Computed values

Mg2Cd2ZnS5 [Imm2], (100) surface, 6.0 Å film by HSE12s+SOC → computed electronic band gap 3.2 eV
Ga<sub>2</sub>In<sub>3</sub>P<sub>4</sub>Sb [No. 160] by PBEsol → elastic stiffness c44 25.85 GPa, ν<sub>VRH</sub> 0.285, theoretical Vickers hardness (H<sub>v</sub>, empirical model) 4.810 GPa, longitudinal sound speed in the polycrystalline material 4.668 km/s, transverse acoustic velocity v<sub>T</sub> in polycrystalline form 2.558 km/s, Θ<sub>D</sub> (elastic) 290.8 K
TaCsAs<sub>2</sub>O<sub>8</sub> [No. 12] by SevenNet-l3i5 (machine-learned potential) → average volume per atom 19 Å^3/atom
PtRb<sub>2</sub>C<sub>4</sub>N<sub>4</sub> [No. 74] by PBEsol → lattice parameter a 7.398 Å, b-axis lattice constant 11.09 Å, lattice constant c 11.14 Å; vs experiment: a = 7.438, b = 11.143, c = 11.19 Å (diffraction, on the paper's own axes)
IrMg<sub>2</sub>Si<sub>2</sub> [No. 127], neutral v<sub>Si</sub> defect, 40-atom cell, from the pure elements by HSE06 (remark: doubtful: it includes the strain energy of another functional's geometry) → E<sub>f</sub> 2.9 eV
GaInPSb [No. 156] by HSE06 → computed largest gap near E<sub>F</sub> 0.569 eV, computed gap between the highest occupied and lowest unoccupied levels 0.569 eV
In<sub>2</sub>CuAsS<sub>2</sub> [No. 119], P<sub>S</sub> defect, 1 in 10 by PET-OMAD-S (machine-learned potential) → ΔE<sub>sub</sub> 1.1 eV
Al<sub>3</sub>Fe<sub>5</sub> [No. 65] by r²SCAN (remark: doubtful: it relaxed to a cell whose proportions differ from the given one's by over 8%) → magnetic moment 1.5 μ_B/atom
NbAlCN [No. 156], O<sub>C</sub> defect, 1 in 9 by r²SCAN → electronic DOS in a window of about ±0.4 eV centered on the Fermi energy 0.384 states/eV per atom
Zn<sub>3</sub>CdSe<sub>3</sub>Te(11-20) surface [No. 156], 4.1 Å film by HISS → CBM depth below vacuum 3.0 eV
InFe<sub>3</sub> [No. 194] by MACE-MPA-0 (machine-learned potential) → lowest optical-branch frequency at the BZ center (negative for an imaginary mode) 49.34 cm-1
CrB-type titanium monoboride(100) surface, 4.9 Å film by r²SCAN → electronic DOS in a window of about ±0.2 eV centered on the Fermi energy 0.775 states/eV per atom
Sn<sub>3</sub>Pd<sub>12</sub>Mo [No. 123], Ga<sub>Sn</sub> defect (site 1 of 2), 1 in 6 by r²SCAN → ΔE<sub>sub</sub> -0.1 eV
Mo2CSi [P-6m2], (11-20) surface, 7.4 Å film by HISS → electronic DOS in a window of about ±0.2 eV centered on the Fermi energy 0.386 states/eV per atom
CuPtRhNb [No. 119], Pd<sub>Pt</sub> defect, 1 in 8 by r²SCAN → electronic DOS in a window of about ±0.4 eV centered on the Fermi energy 0.409 states/eV per atom
PbCl<sub>2</sub> (lead chloride) [No. 225], neutral Cl<sub>i</sub> defect, 24-atom cell by HSE06 (remark: doubtful: the cell, or its vacuum, may be too small for this result) → computed largest gap near E<sub>F</sub> 3.274 eV, computed gap between the highest occupied and lowest unoccupied levels 1.016 eV; vs experiment: undoped PbCl2 (orthorhombic, Pnma): band gap = 4.86 eV (5 K, from n=1 and n=2 excitons, assumed hydrogenic, exciton series)
Ag<sub>3</sub>RuSc<sub>4</sub> [No. 123] by r²SCAN → lattice parameter a 3.304 Å, lattice constant c 13.90 Å, mass density 6.615 g/cm³, mean NN distance 2.882 Å, shortest interatomic distance d<sub>min</sub> 2.782 Å
Al<sub>2</sub>Cu<sub>2</sub>PtRhTi<sub>2</sub> [No. 115] by HISS+SOC → electronic DOS in a window of about ±0.4 eV centered on the Fermi energy 0.411 states/eV per atom
Rh<sub>2</sub>Cr(0001) surface [No. 194], 12.7 Å film by HSE06 → electronic DOS in a window of about ±0.2 eV centered on the Fermi energy 0.617 states/eV per atom
GaInBP<sub>3</sub>(010) surface [No. 8], 3.7 Å film by PET-OMAD-S+D3(BJ) (machine-learned potential) → E<sub>surf</sub> 1.0 J/m²
Fe<sub>6</sub>ZrP<sub>4</sub> [No. 187], neutral v<sub>P</sub> defect (9-fold site), 33-atom cell by r²SCAN (remark: doubtful) → electronic DOS in a window of about ±0.4 eV centered on the Fermi energy 0.539 states/eV per atom, spin polarization near the Fermi level -38.02 %, total magnetic moment per cell 20.12 μ_B, maximum local spin moment 2.507 μ_B
NbRuNiAl [F-43m], (110) surface, 10.7 Å film by HSE06 → computed electronic band gap 0.0 eV
SrNi2Ge2 [I4/mmm], (101) surface, 15.3 Å film by vdW-DF2 (remark: doubtful: it includes the strain energy of another functional's geometry) → E<sub>surf</sub> 0.7 J/m²
AlZnRhIr(110) surface [No. 216], 6.3 Å film by r²SCAN → mean NN distance 2.540 Å, geometric slab thickness excluding atomic radii 4.562 Å, shortest interatomic distance d<sub>min</sub> 2.502 Å